{"compound": "orthorhombic BaCdSr2Te4", "space_group": "Cmmm", "method": "GGA-PBEsol", "remark": "doubtful", "static dielectric constant": 22}
{"compound": "tetragonal Al2GaN3", "space_group": "P4/nmm", "system": "(110) in-plane biaxial strain of +2.4%, no out-of-plane cell relaxation", "method": "GGA-PBEsol", "energy relative to the unstrained cell [meV/atom]": 16.21, "mean in-plane stress, positive in tension [GPa]": 11.86}
{"compound": "orthorhombic NiSi3Sr", "space_group": "Fmm2", "method": "HSE06", "density of states within about 0.4 eV of the Fermi level [states/eV per atom]": 0.253}
{"compound": "rhombohedral Hg3Pb4S6Se", "space_group": "R3m", "system": "at 1 GPa", "method": "PET-OMat-S (machine-learned potential)", "volume [Å³ per atom]": 32}
{"compound": "rhombohedral Br6LaRbTl2", "space_group": "R3", "method": "r²SCAN", "formation energy [eV per atom]": -1.8}
{"compound": "Ti3Ir2AgGaAl2", "space_group": "Amm2", "method": "LDA", "remark": "doubtful: it includes the strain energy of another functional's geometry", "formation energy [eV per atom]": -0.6}
{"compound": "AgHg2AlSe4", "space_group": "I-42m", "method": "mBJ", "calculated smallest direct gap [eV]": 0.949}
{"compound": "orthorhombic AuInPd2", "space_group": "Pmm2", "method": "HSE06", "transverse speed of sound in a polycrystal [km/s]": 1.424, "elastic Debye temperature [K]": 186.9}
{"compound": "orthorhombic IrPtRuTi", "space_group": "Pmmm", "method": "HSE06", "density of states within about 0.2 eV of the Fermi level [states/eV per atom]": 0.516, "mean Fermi velocity [10⁵ m/s]": 5.671}
{"compound": "B2 rhodium aluminide", "space_group": "Pm-3m", "system": "-3% (110) biaxial strain", "method": "r²SCAN-L", "calculated band gap [eV]": 0.0}
{"compound": "ZnC4H4Se3S", "space_group": "P1", "method": "r²SCAN", "highest zone-centre vibration of the computed cell [cm⁻¹]": 3069, "energy of mixing from ZnC4H4S4 and ZnC4H4Se4 in the C2 structure [meV/atom]": 1.26}
{"compound": "BaNa2Y", "space_group": "P4/mmm", "system": "on the lattice of BaCa2Y", "method": "MACE-MPA-0 (machine-learned potential)", "remark": "doubtful: it relaxed to a cell whose proportions differ from the given one's by over 8%", "lowest optical phonon at the zone centre (negative if imaginary) [cm⁻¹]": 43.69}
{"compound": "rhombohedral C2TiV", "space_group": "R3m", "method": "LDA", "density of states within about 0.2 eV of the Fermi level [states/eV per atom]": 0.595, "mean Fermi velocity [10⁵ m/s]": 2.412}
{"compound": "monoclinic Ba2BrCIN2", "space_group": "Cm", "method": "r²SCAN", "remark": "without LO-TO splitting", "highest zone-center phonon [cm⁻¹]": 2000}
{"compound": "orthorhombic ordered Ga0.5Al0.5P0.25Sb0.25As0.5", "space_group": "Fmm2", "method": "r²SCAN", "hole mass (harmonic mean over directions) [m_e]": 0.208, "highest zone-centre vibration of the computed cell [cm⁻¹]": 410.4, "energy of mixing from Ga2Al2PAs3 and Ga2Al2PSb3 in the Fmm2 structure [meV/atom]": 11.80}
{"compound": "CdO", "space_group": "Pm-3m", "method": "r²SCAN", "volume [Å³ per atom]": 12, "lab value": "CdO (Fm-3m): volume = 12.94 Å³/atom (diffraction)"}
{"compound": "orthorhombic NbNi2", "space_group": "Immm", "method": "r²SCAN", "volume [Å³ per atom]": 13}
{"compound": "trigonal F6Li2Te", "space_group": "P-31m", "method": "LDA", "remark": "without LO-TO splitting", "highest zone-center phonon [cm⁻¹]": 536}
{"compound": "AlB2-type yttrium diboride", "method": "RPA@r²SCAN", "remark": "doubtful: it includes the strain energy of another functional's geometry", "formation energy [eV per atom]": -0.7}
{"compound": "cubic CuInPdY", "space_group": "F-43m", "method": "r²SCAN", "lowest optical phonon at the zone centre (negative if imaginary) [cm⁻¹]": 75.53}
{"compound": "cubic AuBiCaSr", "space_group": "F-43m", "method": "MACE-MPA-0 (machine-learned potential)", "remark": "without LO-TO splitting", "highest zone-center phonon [cm⁻¹]": 137}
{"compound": "monoclinic AgCuIn2", "space_group": "Pm", "method": "WC", "remark": "doubtful", "mean Fermi velocity [10⁵ m/s]": 10.29}
{"compound": "Sr2Ir2AlSi", "space_group": "P4mm", "system": "-4.5% biaxial strain in the (001) plane, other dimensions held", "method": "MACE-MPA-0 (machine-learned potential)", "remark": "without LO-TO splitting", "highest zone-center phonon [cm⁻¹]": 311}
{"compound": "monoclinic Ga3S2SbSe4", "space_group": "Cm", "method": "PET-MAD-S 1.6 (machine-learned potential)", "formation energy [eV per atom]": -0.6}
{"compound": "rhombohedral MnZn3Zr2", "space_group": "R-3m", "method": "OFR2", "density of states within about 0.4 eV of the Fermi level [states/eV per atom]": 0.721, "largest spin moment on one atom [μB]": 3.019}
{"compound": "cubic RuW3", "space_group": "Pm-3n", "method": "PBEsol+DMFT", "calculated band gap [eV]": 0.0}
{"compound": "monoclinic ordered GaAlTe2.5S0.5", "space_group": "Cm", "method": "HSE06+D3(BJ)", "bulk modulus [GPa]": 39}
{"compound": "cubic Ga3Ge4Pt4Ti", "space_group": "P-43m", "method": "r²SCAN", "lowest optical phonon at the zone centre (negative if imaginary) [cm⁻¹]": 80.20}
{"compound": "orthorhombic PdTa5", "space_group": "Cmmm", "method": "HSE03", "calculated band gap [eV]": 0.0}
{"compound": "tetragonal ScSi4TaZr4", "space_group": "P4/m", "method": "r²SCAN", "formation energy [eV per atom]": -0.9}
{"compound": "hexagonal ScTa2Zn6", "space_group": "P6/mmm", "method": "GGA-PBEsol", "formation energy [eV per atom]": -0.1}
{"compound": "rhombohedral Al2N", "space_group": "R-3m", "method": "r²SCAN+D3(BJ)", "lowest optical phonon at the zone centre (negative if imaginary) [cm⁻¹]": 103.2}